Computed values

According to DFT-PBE, O6RuSnSr2 in I4/m has a spin polarization near the Fermi level of -99.66 % and a max. atomic spin moment ms of 1.412 μ_B.
According to DFT (LDA), TiNbN2 in P4/mmm (+1% uniaxial strain along [001], other dimensions held) has an electronic DOS in a window of about ±0.2 eV centered on the Fermi energy of 0.430 states/eV per atom, an avg. Fermi velocity vF of 8.411 10⁵ m/s, an E(ε) − E(0) of 2.035 meV atom⁻¹ and an applied uniaxial stress (σ > 0 for tension) of 7.210 GPa.
At the SevenNet-0 (machine-learned potential) level, Bi2Ni3Sn2 in Cm (remark: without LO-TO splitting) shows a maximum zone-center phonon frequency (no LO-TO splitting) of 180 cm⁻¹.
At the DFT-PBEsol level, chromium nitride in I4/mmm (under uniaxial strain of -2.4% in the [110] direction) (remark: doubtful: differences from other cells or methods may come from unequal k-meshes, smearings or other settings) shows a max. atomic spin moment ms of 1.947 μ_B. As measured, unstrained CrN (phase not stated) has an ordered moment of 2.4 μB (for Cr, 77 K).
At the PET-OMat-S (machine-learned potential) level, CCrNbSi in R3m shows a cell volume per atom of 13 Å³/atom.
According to MACE-MPA-0 (machine-learned potential), NbV3O8 in P2/m has a frequency of the lowest Γ-point optical mode (negative values denote imaginary frequencies) of -98.09 cm⁻¹.
According to PET-OMat-S (machine-learned potential), a two-dimensional crystal of SnTe4Zr has a heat of formation of -0.5 eV/atom.
At the GFN1-xTB (tight binding) level, Al2PAs in R3m shows a cell volume per atom of 21 Å³/atom.
At the MACE-MPA-0 (machine-learned potential) level, HfSnO4 in P-4m2 shows a cell volume per atom of 12 Å³/atom.
According to DFT (LDA), ordered Ge0.5Si0.5O2 in C2 (-1.6% biaxial strain parallel to (001)) has an E(ε) − E(0) of 1.987 meV atom⁻¹ and an avg. in-plane stress (+ = tension) of -1.032 GPa.
According to GFN1-xTB (tight binding), 2H-silicon has a cell volume per atom of 22 Å³/atom. Measurements on Si (Fd-3m) find a volume of 20.02 Å³/atom (300 K, diffraction).
At the DFT-PBE level, ordered Mg0.5Hg0.5Se in R3m shows a frequency of the lowest Γ-point optical mode (negative values denote imaginary frequencies) of 34.49 cm⁻¹.
According to DFT-PBE, ordered W0.5Mo0.5GeSi in Amm2 (+1% biaxial strain parallel to (001)) has a cell volume per atom of 15 Å³/atom.
At the DFT-PBEsol level, Co6Cu in R-3m (-1% biaxial strain parallel to (0001)) shows an electronic DOS in a window of about ±0.2 eV centered on the Fermi energy of 0.961 states/eV per atom, a spin polarization near the Fermi level of -66.86 %, a max. atomic spin moment ms of 1.648 μ_B, an E(ε) − E(0) of 3.553 meV atom⁻¹ and an avg. in-plane stress (+ = tension) of -5.466 GPa.
At the mBJ level, CaCd2ZnO4 in P1 (remark: doubtful) shows an orientationally averaged effective hole mass (harmonic average) of 1.275 m_0.
According to PET-OMat-S (machine-learned potential), Hf2Zr5CN6 in Cm has a GH of 139.2 GPa, a polycrystalline Young's modulus (Hill) of 349.1 GPa, a Poisson's ratio from the Hill-averaged bulk and shear moduli of 0.254, a vL (polycrystal) of 6.893 km/s, a shear sound speed (polycrystalline) of 3.960 km/s and a Debye temperature derived from elastic moduli of 569.6 K.
According to DFT-r2SCAN, gamma-lithium orthovanadate (under uniaxial strain of -1.5% in the [001] direction) has an E(ε) − E(0) of 0.689 meV atom⁻¹ and an applied uniaxial stress (σ > 0 for tension) of -0.987 GPa.
At the rVV10 level, iron phosphorus trisulfide in C2/m (+2.25% (001) biaxial strain, out-of-plane dimension fixed) shows a max. atomic spin moment ms of 3.369 μ_B, an E(ε) − E(0) of 8.766 meV atom⁻¹ and an avg. in-plane stress (+ = tension) of 3.027 GPa. Experimentally, unstrained FePS3 (monoclinic layered, C2/m) has an ordered moment of 4.52 μB (single crystal, for Fe, 2 K, single-crystal neutron diffraction).
At the DFT-r2SCAN level, ordered Na0.5Li0.5YS2 in P-1 (P-1 configuration) shows an orientationally averaged effective hole mass (harmonic average) of 0.662 m_0 and an E − E(C2/m ordering) of 21.88 meV atom⁻¹.
At the PET-OMAD-S (machine-learned potential) level, tantalum pentoxide in Pmmn (under uniaxial strain of +1.5% in the [010] direction) shows a cell volume per atom of 14 Å³/atom. In experiments on unstrained Ta2O5 (Pmmm), the volume is 12.73 Å³/atom (diffraction).
According to MACE-MPA-0 (machine-learned potential), FeNiPt2 in P4/mmm (under uniaxial strain of +2.4% in the [001] direction) has a cell volume per atom of 14 Å³/atom.
According to DFT-PBEsol, cubic calcium fluoride (under uniaxial strain of +2% in the [001] direction) has a cell volume per atom of 13 Å³/atom. Experimentally, unstrained CaF2 (Fm-3m) has a volume of 13.58 Å³/atom (diffraction).
At the DFT-PBE level, NbO6Pb2Zr in Fm-3m (under uniaxial strain of +1.5% in the [110] direction) shows an electronic DOS in a window of about ±0.2 eV centered on the Fermi energy of 0.388 states/eV per atom, an E(ε) − E(0) of 0.805 meV atom⁻¹ and an applied uniaxial stress (σ > 0 for tension) of 1.257 GPa.
According to DFT-r2SCAN, zinc phosphide in Pn-3m has a cell volume per atom of 18 Å³/atom. As measured, Zn3P2 (P42/nmc) has a volume of 18.59 Å³/atom (diffraction).
At the rSCAN level, AgHF2 in R-3m (at 4 GPa) shows a calculated lowest direct band-gap energy E_dir of 2.223 eV.
At the PBE+D3 level, α-CsSnI3 in Pm-3m shows a heat of formation of -1.3 eV/atom.
At the DFT-PBE level, Ni2InSb in Pmn21 (+0.75% uniaxial strain along [010]) shows a length of lattice vector a of 3.818 Å, a cell length b of 6.198 Å, a lattice constant c of 5.753 Å, a mass per unit volume of 8.634 g/cm3, an average nearest-neighbor distance ⟨dNN⟩ of 2.580 Å and a minimum distance from Ni to its nearest neighbors of 2.517 Å.
At the DFT (LDA) level, c-boron phosphide (+3% (001) biaxial strain, out-of-plane dimension fixed) shows a frequency of the lowest Γ-point optical mode (negative values denote imaginary frequencies) of 777.7 cm⁻¹.
At the HSE06+D3(BJ) level, As2Mg4O9 in P-3c1 (-3.6% biaxial strain parallel to (0001)) shows a calculated lowest direct band-gap energy E_dir of 5.288 eV.
According to DFT-PBE, ordered CdS0.8Se0.2 in I4/mmm (remark: doubtful) has an electronic DOS in a window of about ±0.2 eV centered on the Fermi energy of 0.051 states/eV per atom.
According to GLLB-SC, ordered GeS0.25Se0.75 in Pm has a calculated lowest direct band-gap energy E_dir of 1.628 eV.
At the PBE0@PBE level, Br3Cl3Cs3Lu in R3m (external pressure of 1.5 GPa) shows a calculated band gap Eg of 6.5 eV.